{"compound": "tetragonal AlLaCaO4", "space_group": "#107", "method": "DFT (LDA)", "mass density [g/cc]": 5.53, "energy relative to competing phases [meV per atom]": 37}
{"compound": "cubic PdBe26Se27", "space_group": "#216", "method": "HSEsol", "remark": "the magnetic order is undecided", "net spin moment [Bohr magnetons per atom]": 0.04}
{"compound": "orthorhombic InPt2Ac", "space_group": "#62", "system": "neutral V_Pt center, Pt-rich growth conditions", "method": "DFT-r2SCAN", "formation energy E_f [eV]": 1.58}
{"compound": "triclinic Mn7As10O18Cl8", "space_group": "#2", "method": "r2SCAN+U+rVV10", "energy relative to competing phases [meV per atom]": -2}
{"compound": "rhombohedral AlZnSbTe", "space_group": "#160", "method": "DFT-r2SCAN", "bulk modulus K [GPa]": 52}
{"compound": "orthorhombic InAc3Se6", "space_group": "#36", "method": "r2SCAN+rVV10", "G-modulus [GPa]": 18, "modulus of elasticity in tension [GPa]": 49}
{"compound": "AgZr7O16", "space_group": "P1", "method": "DFT-r2SCAN", "remark": "the magnetic order is undecided", "net spin moment [Bohr magnetons per atom]": 0.04}
{"compound": "hexagonal ZrO", "space_group": "P-62m", "method": "a learned potential, on slabs that it relaxed and DFT didn't", "Wulff-averaged surface energy from slabs optimized by a machine learning interatomic potential without DFT relaxation [J/m^2]": 1.923, "area fraction of the dominant facet family in the Wulff shape (MLIP-relaxed slabs, no DFT relaxation) [%]": 56, "equilibrium morphology flatness from MLFF-optimised slabs without DFT re-optimisation": 1.1, "elongation of the equilibrium crystal shape from slabs relaxed with a machine-learned potential rather than DFT": 1, "Wulff shape sphericity (MLIP-relaxed slabs, no DFT relaxation)": 0.93}
{"compound": "tetragonal Ag2BaGeS4(101)", "space_group": "#121", "method": "DFT-r2SCAN", "specific surface energy [J/m^2]": 0.47}
{"compound": "orthorhombic TaTlS3", "space_group": "#62", "experimental value": "optical gap = 0.78 eV (at an unstated temperature)", "method": "r2SCAN+rVV10", "calculated E_gap [eV]": 0.55}
{"compound": "Rb5DyO4", "space_group": "Pbca", "method": "DFT-r2SCAN", "cell volume per atom [Å³ per atom]": 24.8}
{"compound": "tetragonal ordered W0.625Mo0.375(001)", "space_group": "#123", "method": "DFT-r2SCAN", "WF [eV]": 2.91}
{"compound": "orthorhombic WHfO4", "space_group": "#65", "method": "r2SCAN+rVV10", "mass density [g/cc]": 9.86, "energy relative to competing phases [meV per atom]": 203, "crystal binding energy relative to isolated atoms [eV atom⁻¹]": 7.22}
{"compound": "trigonal Ga2Ca2Se2S3", "space_group": "#164", "method": "DFT-HSE06", "calculated E_gap [eV]": 1.84}
{"compound": "SnGe3Te4", "space_group": "R3m", "system": "(11-20) surface", "method": "r2SCAN+rVV10", "specific surface energy [J/m^2]": 0.42}
{"compound": "α-manganese orthosilicate", "experimental value": "shear modulus = 53.1 GPa (single crystal, 295 K, Brillouin spectroscopy)", "method": "r2SCAN+U+rVV10", "G-modulus [GPa]": 54, "modulus of elasticity in tension [GPa]": 143}
{"compound": "rhombohedral In3Li8(0001)", "space_group": "#166", "method": "DFT-r2SCAN", "remark": "on the second side of (0001), next to Li", "dissociation barrier of adsorbed H2 (r2SCAN) [eV]": 0.36, "r2SCAN activation energy for H2 dissociation from the gas phase [eV]": 0.31, "energy of the H2 dissociation transition state with the r2SCAN functional [eV]": 0.31}
{"compound": "BiRhS", "space_group": "P213", "method": "r2SCAN+rVV10", "net spin moment [Bohr magnetons per atom]": 0.00}
{"compound": "spinel CdIn2O4", "space_group": "Fd-3m", "method": "DFT-r2SCAN", "heat of formation [eV atom⁻¹]": -1.70}
{"compound": "tetragonal MoSi", "space_group": "#129", "system": "dilute-limit Fe incorporation", "method": "DFT-PBEsol", "dissolution energy of iron [eV]": 0.46, "heat of solution of iron at its solubility limit [eV]": 0.94, "relaxation volume of the Fe solute [Å3]": -4.9}
{"compound": "tetragonal Ga4Rh5Ta", "space_group": "#123", "method": "DFT-r2SCAN", "net spin moment [Bohr magnetons per atom]": 0.00}
{"compound": "cubic cobalt", "space_group": "#213", "system": "dilute-limit Hf incorporation", "method": "DFT-r2SCAN", "ΔH_sol(Hf on Co site) [eV]": -0.46, "enthalpy of solution of Hf substituting for Co at the solubility limit [eV]": 0.56, "change in supercell volume on replacing one cobalt atom with hafnium [Å3]": 10.5}
{"compound": "SmRh", "space_group": "Pm-3m", "method": "DFT-r2SCAN", "G-modulus [GPa]": 21, "modulus of elasticity in tension [GPa]": 60}
{"compound": "monoclinic BaAs2P", "space_group": "#12", "method": "DFT-r2SCAN", "heat of formation [eV atom⁻¹]": -0.76}
{"compound": "orthorhombic UPrTe6", "space_group": "#38", "method": "r2SCAN+D4", "cell volume per atom [Å³ per atom]": 31.5}
{"compound": "cubic RhNaCs2F6", "space_group": "#225", "method": "r2SCAN+rVV10", "heat of formation [eV atom⁻¹]": -2.69}
{"compound": "η-TiNi3", "space_group": "P63/mmc", "experimental value": "formation enthalpy = -169 kJ/mol (by direct synthesis calorimetry)", "method": "DFT-r2SCAN", "heat of formation [eV atom⁻¹]": -0.47}
{"compound": "scandium aluminate perovskite", "method": "evGW0 from r2SCAN", "E_g^dir (evGW₀) [eV]": 8.36}
{"compound": "monoclinic Y2O4", "space_group": "#12", "method": "DFT-HSE06", "calculated E_g^dir [eV]": 5.87, "mass density [g/cc]": 5.22, "energy relative to competing phases [meV per atom]": 27}
{"compound": "SrRh2Sb2", "space_group": "P4/nmm", "method": "r2SCAN+rVV10", "cell volume per atom [Å³ per atom]": 21.8}
{"compound": "cubic ZrSr6O8", "space_group": "#225", "method": "r2SCAN+rVV10", "calculated E_gap [eV]": 4.27}
{"compound": "monoclinic In6Se7", "space_group": "#11", "method": "DFT-r2SCAN", "net spin moment [Bohr magnetons per atom]": 0.00}